Crystal & Symmetry & Case & Method & Remark & Result & experimental value \\
\hline
In2Al6P5As3 & P3m1 & - & DFT (LDA) & - & computed lowest direct bandgap 0.941 eV & - \\
orthorhombic silicon(IV) selenide & #72 & (001) plane strained biaxially by +3% & rev-vdW-DF2 & - & computed band gap 1.59 eV & unstrained SiSe2 (phase not stated): band gap = 2.4 eV \\
AuFeSb₄ & #10 & - & DFT (r2SCAN) & - & near-Fermi-level density of states (DOS, window half-width ≈ 0.2 eV) 0.419 states/eV per atom & - \\
PdNi₃ & #139 & - & hybrid DFT (HSE06) & doubtful: the run may have ended in a false, metastable or unconverged electronic or spin state & magnetic moment per atom 0.73 μB per atom & Ni0.75Pd0.25 (alloy, Fm-3m): saturation moment per atom = 0.59 μB \\
Nb4Ta3Mo2 & P-3m1 & at 8 GPa & HSEsol+SOC & - & computed band gap 0.00 eV & - \\
Mg₄HgSe₂Te₃ & #160 & - & DFT (r2SCAN) & - & effective mass of electrons 0.15 m_e & - \\
Ti₄S₄Se₃Te & #156 & - & r²SCAN+rVV10 & - & near-Fermi-level density of states (DOS, window half-width ≈ 0.4 eV) 0.352 states/eV per atom & - \\
ZnSiO3 & R3c & - & DFT (PBEsol) & - & enthalpy of formation -2.18 eV/atom & ZnSiO3 (phase not stated): formation enthalpy = -1262 kJ/mol, or -2.616 eV/atom \\